Computed values

| compound | symmetry | theory | average volume per atom [Å3/atom] | experimental value |
|---|---|---|---|---|
| rock-salt silver monobromide | #225 | PBE+D3(BJ) | 23.8 | volume = 24.04 Å³/atom (diffraction) |
| fluorite-type F2Pb | - | DFT-PBEsol | 17.1 | volume = 17.38 Å³/atom (diffraction) |